DFT results

4H-SiC, -0.5% (10-10) biaxial strain
functional: MACE-MPA-0 (machine-learned potential)
volume per atom: 10.5 Å³ per atom
experiment: unstrained SiC (R3m): volume 10.33 Å³/atom (diffraction)

NbMoCr2N2 [P4mm]
functional: PET-OMat-S (machine-learned potential)
elastic tensor component C44: 106.2 GPa
Voigt-Reuss-Hill Poisson ratio ν_VRH: 0.295
vL (polycrystal): 7.673 km/s
vt (polycrystal): 4.135 km/s
ΘD (elastic): 618.1 K

Hf2PbSiO8 [I-4m2]
functional: HSE06@PBE
calculated E_gap: 3.79 eV

PbReS2Se2 [P3m1]
functional: LDA
DOS within ~0.2 eV of EF: 0.797 states/eV per atom

ScAlN2 [P4/mmm], -1% biaxial strain in the (001) plane
functional: GW (G0W0@PBE)
calculated E_gap: 1.71 eV

ZrSi5C6 [P31m]
functional: GFN1-xTB (tight binding)
elastic tensor component C33: 360.2 GPa
elastic tensor component C44: 71.67 GPa
Voigt-Reuss-Hill Poisson ratio ν_VRH: 0.298
vL (polycrystal): 9.271 km/s
vt (polycrystal): 4.969 km/s
ΘD (elastic): 721.7 K

matlockite-type YOCl
functional: PET-MAD-S 1.6 (machine-learned potential)
volume per atom: 17.1 Å³ per atom
experiment: volume 16.75 Å³/atom (diffraction)

ordered Mg0.2Zn0.8O [C2/m], +2.25% [001] uniaxial strain
functional: r2SCAN
lattice parameter a: 9.990 Å
b-axis lattice constant: 2.995 Å
c: 7.535 Å
ρ: 6.236 g/cm^3
mean NN distance: 2.123 Å
smallest first-neighbour distance of oxygen: 2.113 Å

PtSi [P213]
functional: AM05
DOS within ~0.2 eV of EF: 0.213 states/eV per atom

Ta2NbMoCo8 [P3m1]
functional: PW91
remark: doubtful: it includes the strain energy of another functional's geometry
enthalpy of formation: -0.15 eV/atom

Cs2HBr [P4/mmm]
functional: PET-MAD-S 1.6 (machine-learned potential)
enthalpy of formation: -1.18 eV/atom

ordered Ga0.75Al0.25As0.75P0.25 [Amm2]
functional: r²SCAN+D4
volume per atom: 21.9 Å³ per atom

matlockite-type SrFCl [P4/nmm]
functional: PET-OMat-S (machine-learned potential)
remark: without LO-TO splitting
highest optical phonon frequency at Γ: 296 cm-1

zinc blende GaP [F-43m]
functional: optB88-vdW
volume per atom: 21.0 Å³ per atom
experiment: volume 20.24 Å³/atom (diffraction)

La3Ge2N3O4 [I-4m2]
functional: r²SCAN+D3(BJ)
remark: doubtful: the result may have an error that comes from the set-up or the analysis
electron effective mass: 0.32 mₑ

SnCuPF [P4/mmm]
functional: PBE
enthalpy of formation: -0.66 eV/atom

ordered Ba0.5Sr0.5TiO3 [P4mm]
functional: r2SCAN
remark: doubtful: it includes the strain energy of another functional's geometry
enthalpy of formation: -3.40 eV/atom

Ni3Cu3Sn2 [R-3m]
functional: MACE-MPA-0 (machine-learned potential)
elastic tensor component C11: 221.1 GPa
elastic tensor component C12: 109.2 GPa
elastic tensor component C13: 80.35 GPa
elastic tensor component C33: 230.3 GPa
elastic tensor component C44: 23.47 GPa

WHfO4 [Cmmm], +2.4% (001) biaxial strain
functional: PBE
volume per atom: 12.5 Å³ per atom

La2RuSbO6 [Fm-3m]
functional: LDA
enthalpy of formation: -2.22 eV/atom

CsSbP2O8 [P-3], +0.8% [0001] uniaxial strain
functional: HSE06@PBE
calculated Eg (direct): 5.211 eV

ReNiP [Pnma]
functional: PET-OMat-S (machine-learned potential)
remark: without LO-TO splitting
highest optical phonon frequency at Γ: 432 cm-1

Cd3ZnS2Se2 [Cmm2]
functional: PBEsol
electron effective mass: 0.09 mₑ

Rb4PtNiH4 [P4/mmm], with the lattice vectors of K4PtNiH4
functional: PBE
calculated Eg (direct): 0.311 eV